{"formula": "MgPdH", "sg": "P213", "xc": "PBEsol", "phonon-limited resistivity at 300 K [μΩ cm]": 20.2}
{"formula": "LiTi3P4", "sg": "R-3m", "xc": "PBEsol", "phonon-limited resistivity at 300 K [μΩ cm]": 77.2}
{"formula": "LaSn2", "sg": "Cmmm, #65", "xc": "r²SCAN", "phonon-limited resistivity at 300 K [μΩ cm]": 37.6}
{"formula": "Yb2CdPb", "sg": "P4/mmm, #123", "xc": "PBEsol", "phonon-limited resistivity at 300 K [μΩ cm]": 15.6}
{"formula": "CaThB2N2", "sg": "Amm2", "xc": "PBEsol", "phonon-limited resistivity at 300 K [μΩ cm]": 30.5}
{"formula": "CuAuSn2", "sg": "P-3m1, #164", "xc": "r²SCAN", "phonon-limited resistivity at 300 K [μΩ cm]": 8.1}
{"formula": "Y2PBr2", "sg": "P-3m1", "xc": "PBEsol", "phonon-limited resistivity at 300 K [μΩ cm]": 27.7}
{"formula": "rock-salt ScS", "sg": "Fm-3m", "xc": "PBEsol", "phonon-limited resistivity at 300 K [μΩ cm]": 25.6, "measured": "resistivity = 20 μΩ cm (300 K)"}
{"formula": "Na2Ca2N", "sg": "P-3m1, #164", "xc": "PBEsol", "phonon-limited resistivity at 300 K [μΩ cm]": 7.6}
{"formula": "CaNiBN", "sg": "P4/nmm, #129", "xc": "PBEsol", "phonon-limited resistivity at 300 K [μΩ cm]": 41.7}
{"formula": "TaGa3", "sg": "I4/mmm", "xc": "PBEsol", "phonon-limited resistivity at 300 K [μΩ cm]": 27.1}
{"formula": "MgBeSi", "sg": "P4/nmm, #129", "xc": "r²SCAN", "phonon-limited resistivity at 300 K [μΩ cm]": 37.1}
{"formula": "Li2PdGe2", "sg": "I41/amd, #141", "xc": "PBEsol", "phonon-limited resistivity at 300 K [μΩ cm]": 15.9}
{"formula": "MgRh2Al", "sg": "Fm-3m", "xc": "r²SCAN", "phonon-limited resistivity at 300 K [μΩ cm]": 2.8}
{"formula": "TlCu2Se2", "sg": "I4/mmm, #139", "xc": "PBEsol", "phonon-limited resistivity at 300 K [μΩ cm]": 34.7}
{"formula": "Li2Ni4GeSi", "sg": "P4/mmm, #123", "xc": "r²SCAN", "phonon-limited resistivity at 300 K [μΩ cm]": 8.2}